Simulation summary

Ca3LaTe4 (Cmmm) by PBEsol → DOS within ~0.2 eV of E_F 0.294 states/eV per atom
orthorhombic Mn2Mo2Cr3Ru (Pmmm, orthorhombic) by MACE-MPA-0 (machine-learned potential) → mean atomic volume 13.5 Å3/atom
tetragonal InAlB2Sb4 (I-42m, tetragonal) by PBEsol → frequency of the lowest Γ-point optical mode (negative values denote imaginary frequencies) 56.87 cm-1
FeO2I (C2/m) by r2SCAN → net spin moment 0.00 Bohr magnetons per atom
monoclinic Zn3Cd5Se4Te4 (Cm, monoclinic) by HSE12 → calculated energy gap 1.35 eV
CIF3 (Cmc21) by HSE06+D3 → calculated direct band gap 4.724 eV
SiO2 (Cc), +1.5% biaxial strain in the (001) plane by r2SCAN → mean atomic volume 15.5 Å3/atom; vs measured: unstrained SiO2 (Cc): volume = 14.65 Å³/atom (diffraction)
rhombohedral VS2 (R-3m, rhombohedral) by HSE06 (remark: not the ground state; doubtful) → calculated energy gap 0.00 eV
monoclinic BaMnAs2O8 (C2/m, monoclinic) by PBEsol → ΔE_f -1.79 eV atom⁻¹
trigonal Ca2H3Br (P-3m1, trigonal), [0001] axis strained uniaxially by -0.8% by PBEsol → mean atomic volume 14.3 Å3/atom
Sc2Nb6AsP3 (Amm2) by PET-OMAD-S (machine-learned potential) → frequency of the lowest Γ-point optical mode (negative values denote imaginary frequencies) 48.06 cm-1
CsSrH3 (Pm-3m) by LDA → mean atomic volume 21.0 Å3/atom